Computed values

compound  space group  experimental value  functional  atomic volume [Å³ per atom]
FeN  F-43m  volume = 9.99 Å³/atom (diffraction)  DFT-r2SCAN  11
Al2AsP  P-4m2  -  r2SCAN+rVV10  21
ordered Sc$_{0.5}$Al$_{0.5}$N  Pmc2$_{1}$, orthorhombic  -  DFT-r2SCAN  12
Sc5 Si6  Cmmm, orthorhombic  -  r2SCAN+rVV10  18
antiperovskite Ti$_{3}$AlN  -  -  DFT-PBEsol  14
Cu2SiSe3  Cc  -  r2SCANh  21
Hf5 Si3  P6$_{3}$/mcm, hexagonal  -  DFT-PBEsol  18
Nb1 Pd2 Te3  P2$_{1}$/m, monoclinic  -  r2SCAN+rVV10  25